Simulation summary

With r2SCAN, we obtain for monoclinic KNaLi2Be4SbP3 (#8) a direction-averaged hole mass mh (harmonic mean) of 0.327 m₀, a VRH shear modulus G of 28.21 GPa, a VRH Young's modulus of 70.78 GPa, a maximum zone-centre phonon frequency ω_max of the modelled cell of 671.0 cm⁻¹, an isotropic Poisson ratio (VRH) of 0.255 and a polycrystalline longitudinal sound velocity of 5.800 km/s.
Calculations on orthorhombic InGaNAs (#26) with HSE06 yield a cell volume per atom of 19 A^3/atom.
Calculations on Cd3Se2Te (P3m1) (+3% biaxial strain in the (0001) plane, other dimensions held) with rSCAN yield a strain-induced change in total energy of 16.14 meV/atom and an average in-plane normal stress (+ tensile, − compressive) of 2.807 GPa.
With revM06, we obtain for monoclinic KBiO2 (#15) a theoretical lowest direct bandgap of 4.483 eV.
With HSE06, we obtain for monoclinic CsRbH2Te2 (#6) (remark: doubtful: it includes the strain energy of another functional's geometry) a ΔHf of -0.6 eV/atom.
With LAK, we obtain for orthorhombic Sn5GeC4 (#44) a theoretical band gap of 0.0 eV.
Calculations on Cs4SeTe (P4/mmm) with r2SCAN yield a mass density of 3.712 g cm⁻³, an average nearest-neighbor distance of 3.729 Å, a lattice parameter along the a axis of 6.140 Å, a c-axis lattice parameter of 8.759 Å and an average Cs-site bond length (10 nearest neighbors) of 4.121 Å.
With PBEsol, we obtain for cubic GeSi5N8 (#216) (at 4 GPa) a cell volume per atom of 8 A^3/atom.
Calculations on cubic AuZnGe (#216) with SevenNet-l3i5 (machine-learned potential) yield a bulk modulus of 80 GPa.
Calculations on VAu3 (P4/nmm) with r2SCAN yield a cell volume per atom of 17 A^3/atom.
Calculations on La4Mg3Ga (R-3m) with HSE06 (remark: without LO-TO splitting) yield a highest Γ-point phonon frequency of 204 cm⁻¹.
Calculations on cubic MgPd2Cu (#225) with PBEsol yield a second-order elastic constant C44 of 90.31 GPa, an isotropic Poisson ratio (VRH) of 0.329, a polycrystalline longitudinal sound velocity of 4.905 km/s, a transverse wave speed cT in a polycrystalline solid of 2.474 km/s and a Debye temperature from elastic constants of 342.6 K.
Calculations on tetragonal Ta2WSi2 (#127) with r2SCAN yield an electron-phonon resistivity at 300 K of 40 μΩ-cm.
Calculations on tetragonal Nb10ReNi (#139) with LDA yield a theoretical band gap of 0.0 eV.
With optB88-vdW, we obtain for trigonal Zr4S2Se5Te (#156) a density of states within about 0.4 eV of the Fermi energy of 0.234 states/eV per atom.
Calculations on rhombohedral SrIrGe2 (#166) with HSE06 yield a theoretical band gap of 0.0 eV.
Calculations on Ti2W2GeSi (P4mm) with LDA yield a cell volume per atom of 15 A^3/atom.
With LDA, we obtain for Zn2Ge2P2SbAs (P1) (+2.4% biaxial strain in the (001) plane) (remark: doubtful: the gap is so narrow that the bands may be crossed or inverted) a theoretical band gap of 0.1 eV.
Calculations on Zn2Si (Fm-3m) with LDA yield a density of states within about 0.2 eV of the Fermi energy of 0.218 states/eV per atom, an average vF of 10.21 10⁵ m/s, a VRH shear modulus G of 23.24 GPa, a VRH Young's modulus of 64.15 GPa, a second-order elastic constant C11 of 110.9 GPa and a second-order elastic constant C12 of 78.61 GPa.
Calculations on trigonal GaBNP (#156) with HSE06 yield a theoretical band gap of 1.4 eV.
Calculations on monoclinic Ca6Si2SO (#12) with HSE06 yield a cell volume per atom of 24 A^3/atom.
Calculations on orthorhombic ReIr5 (#65) (-1.5% biaxial strain in the (001) plane) with WC yield a density of states within about 0.2 eV of the Fermi energy of 0.765 states/eV per atom.
Calculations on rhombohedral LuGaO3 (#155) with r2SCAN yield an average electron effective mass of 0.34 m₀.
With HSE06, we obtain for hexagonal BN (+1.2% shear strain between [11-20] and [0001]) (remark: doubtful: the step to a band edge, which was taken from another method's bands, may not hold here) a theoretical lowest direct bandgap of 5.992 eV. In the lab, BN (hexagonal (h-BN), P63/mmc) shows a smallest direct gap of 6.4 eV (film, 300 K, photocurrent spectroscopy).